DFT results

Q: What does r²SCAN give for Th2CH2 in P-3m1?
A: The E_form is -0.63 eV per atom.

Task: estimate the r²SCAN result for Au6Ga2Sn in C2/m.
Answer: E_form -0.08 eV per atom

Q: What does r2SCAN+U give for Ag4 F6 Ni1 in P4/mnc?
A: The E_form is -1.44 eV per atom.

Q: What does r2SCAN+rVV10 give for C5H4BrNO3 in Pna21?
A: The E_form is -0.16 eV per atom.

Task: estimate the r2SCAN+U+rVV10 result for Cl3 I1 W1 in C2/m.
Answer: E_form -0.75 eV per atom

Task: estimate the r²SCAN result for orthorhombic dinickel silicide.
Answer: E_form -0.53 eV per atom
Experimentally, Ni2Si (Pnma) has a formation enthalpy of -0.455 eV/atom (anti-PbCl2 type, low-temperature form, 298 K).

Q: What does r2SCAN+U give for lanthanum cobalt manganese oxide in C2/m?
A: The E_form is -2.84 eV per atom.

Task: estimate the r²SCAN result for Al1 Ba2 Pd2 in C2/c.
Answer: E_form -0.61 eV per atom

Q: What does r²SCAN give for Ca1 In1 Sr1 Zn1 in F-43m?
A: The E_form is -0.37 eV per atom.

Q: What does r2SCAN+U give for Am3 Cr4 La1 O12 in Pm?
A: The E_form is -2.97 eV per atom.

Q: What does r2SCAN+rVV10 give for TlYHgS3 in Cmcm?
A: The E_form is -1.18 eV per atom.

Task: estimate the r2SCAN+rVV10 result for Br2 Cl4 Rb2 Se1 in I4/mmm.
Answer: E_form -1.29 eV per atom

Task: estimate the r2SCAN+rVV10 result for Cl6 Na3 Yb1 in R3.
Answer: E_form -2.25 eV per atom

Q: What does r2SCAN+rVV10 give for wurtzite AlSb in P63mc?
A: The E_form is -0.23 eV per atom.
When AlSb (F-43m) is measured, the formation enthalpy is -50.4 kJ/mol (298 K, tabulated standard enthalpy).

Q: What does r2SCAN+rVV10 give for Sr2USe4 in Pbam?
A: The E_form is -2.02 eV per atom.

Task: estimate the r²SCAN result for AgSO3 in P21/c.
Answer: E_form -0.96 eV per atom

Task: estimate the r2SCAN+U result for Bi1 Co1 O6 Os1 in P312.
Answer: E_form -1.24 eV per atom

Task: estimate the r²SCAN result for Ca1 F4 Zn1 in P2_1/c.
Answer: E_form -3.38 eV per atom

Task: estimate the r²SCAN result for Ge1 Ni3 S2 Se2 in C2.
Answer: E_form -0.33 eV per atom

Task: estimate the r2SCAN+rVV10 result for Au1 Cl2 K1 in R-3m.
Answer: E_form -1.22 eV per atom

Task: estimate the r²SCAN result for ordered CaIn0.8Al0.2 in P4/mmm.
Answer: E_form -0.50 eV per atom

Q: What does r²SCAN give for La4In3Ge in Pmm2?
A: The E_form is -0.71 eV per atom.

Q: What does r²SCAN give for H6 Rb4 Zn1 in Cm?
A: The E_form is -0.25 eV per atom.

Q: What does r²SCAN give for C3 Sc4 Sn3 Zr2 in C2/c?
A: The E_form is -0.83 eV per atom.

Task: estimate the r²SCAN result for F6 Na3 Tl1 in R-3.
Answer: E_form -2.60 eV per atom

Q: What does r2SCAN+rVV10 give for As1 Cl1 Sr1 Zn1 in R-3m?
A: The E_form is -1.56 eV per atom.

Task: estimate the r²SCAN result for Na3NpO4(OH)2·2H2O in P2_1/c.
Answer: E_form -1.73 eV per atom

Task: estimate the r2SCAN+rVV10 result for Ag5 Sb1 Te4 in C2/m.
Answer: E_form 0.01 eV per atom

Q: What does r2SCAN+U give for CsNpWO6 in Imma?
A: The E_form is -2.64 eV per atom.

Task: estimate the r²SCAN result for Na2UHfN4 in P2/m.
Answer: E_form -1.31 eV per atom

Task: estimate the r²SCAN result for Ag2 Al1 Au4 Ca1 in R-3m.
Answer: E_form -0.35 eV per atom

Q: What does r2SCAN+rVV10 give for F1 H6 N1 O2 in Pnma?
A: The E_form is -0.81 eV per atom.